ZnCo₂S₄ in C2/m | HSE | computed smallest valence-to-conduction band separation at the same k-point 1.43 eV
zinc-blende BeSe in F-43m | r²SCAN | computed smallest valence-to-conduction band separation at the same k-point 5.03 eV; vs lab value: smallest direct gap = 5.5 eV (zincblende, direct gap at zone centre)
TaIr₃ in P6₃/mmc | r²SCAN | mean atomic volume 14.8 Å^3/atom; vs lab value: TaIr3 (Pm-3m): volume = 14.70 Å³/atom (diffraction)
Lu2Ni6Zn11 in R32 | r²SCAN | mean atomic volume 13.8 Å^3/atom
Li3Mg2Ru10Si5 in I4/mmm | r²SCAN | magnetic moment per atom 0.00 μB/atom
LiCo(CO₃)₂ in P3̄1c | r²SCAN | mean atomic volume 8.7 Å^3/atom
Na₂CuBe₃As₃ in Imm2 | r2SCAN+rVV10 | mean atomic volume 16.1 Å^3/atom
FePBr₈ in F4̄3m | GGA-PBE | heat of formation -0.37 eV atom⁻¹
NaFeF₄ in P2₁/c | r2SCAN+U | highest magnetic moment on any atom 4.02 μ_B | saturation magnetic polarisation Js 0.00 T | energy of the lowest non-ferromagnetic order relative to the ferromagnetic state -63 meV per magnetic atom
TiNiGa in P6̄2m | r²SCAN | mean atomic volume 13.6 Å^3/atom; vs lab value: volume = 14.08 Å³/atom (diffraction)
Mn₄Ni₄H in I4/mmm | r²SCAN | computed bandgap energy 0.00 eV
SrPd₂As₂ in I4/mmm | r²SCAN | bulk modulus B0 90 GPa
Cu(NO3)2 in P21/c | GGA-PBEsol | frontier d-band width 1.24 eV | maximum hopping amplitude t_max of the frontier d bands 0.148 eV | dimension of the network formed by the dominant hoppings tij 2 | spread in frontier d-orbital energies εd 0.00 eV
CuSi4P3 in Pmm2 | r²SCAN | mean atomic volume 18.4 Å^3/atom
MnIrGe in P6̄2m | r²SCAN | heat of formation -0.41 eV atom⁻¹
TlGaSe₂ in I4/mcm | HSE | computed bandgap energy 1.06 eV; vs lab value: TlGaSe2 (C2/c): band gap = 1.93 eV